Calculated properties

formula; space group; case; measured; functional; mean atomic volume [Å3/atom]
B2 ZrCo; Pm-3m; -; volume = 16.09 Å³/atom (diffraction); PBE; 16.3
lithium selenogallate (LiGaSe2); I-42d; -; LiGaSe2 (Pna21): volume = 22.98 Å³/atom (diffraction); PBE; 24.2
rutile NiF2; P42/mnm; +1.2% biaxial strain in the (001) plane; unstrained NiF2 (P42/mnm): volume = 11.12 Å³/atom (diffraction); PBE+U; 11.5
aluminium arsenide (AlAs); -; biaxial ε∥ = -1.5%, (001) plane; unstrained AlAs (F-43m): volume = 22.67 Å³/atom (diffraction); PBE; 23.2
HfAlC2; R-3m; biaxial ε∥ = +1%, (0001) plane; -; MACE-MPA-0 (machine-learned potential); 11.6
Fe5Cu4Pt; P4/mmm; -; -; PBEsol; 11.8
ordered Zr0.5Ti0.5S2; R-3m; -; -; r2SCAN; 18.1
layered perovskite distrontium titanate; -; +1% uniaxial deformation along [100]; unstrained Sr2TiO4 (I4/mmm): volume = 13.58 Å³/atom (diffraction); PET-OMat-S (machine-learned potential); 14.0